[AM05] MnP-type NiSi (Pnma): mean density of states in a window of roughly ±0.4 eV centred on EF = 0.290 states/eV per atom
[r²SCAN+rVV10] BP (P63/mmc), neutral B vacancy, 48-atom cell, P-rich: defect formation enthalpy ΔHf = 4.20 eV
[HSE06] rosiaite (lead metaantimonate): theoretical bandgap energy = 3.14 eV [lab value: band gap = 3.54 eV (powder, UV-vis diffuse reflectance)]
[LDA] Ta2NbN3, (10-10)-cut slab, ca. 9 Å thick, in the ordered crystal's own setting, outermost N sites occupied by C: work function Φ = 4.92 eV
[r²SCAN] CrAu3 (111) surface (Pm-3m, no. 221), 7.0 Å thin film: work function Φ = 4.84 eV
[MACE-MPA-0+D3(BJ) (machine-learned potential)] Cu2InAlO4 (C2/m, no. 12): G_Hill = 50.60 GPa, Hill-averaged Young's modulus = 136.2 GPa, ν_VRH = 0.346, longitudinal wave speed cL in a polycrystal = 6.115 km/s, speed of sound (shear waves, polycrystal) = 2.967 km/s, elastic Debye temperature θD = 433.3 K
[PBE+D3(BJ)] InGaTe2 (P-6m2, no. 187), neutral gallium on the tellurium site (GaTe) (next to 3 In), 32 atoms/cell: mean radial shift ⟨Δr⟩ of the defect's first neighbours (negative if inward) = -0.354 angstrom, largest atomic shift in the host crystal = 0.364 angstrom
[PET-OMat-S (machine-learned potential)] MnCoNi2 (Pmmm, no. 47) (remark: not the ground state): enthalpy of formation = -0.02 eV atom⁻¹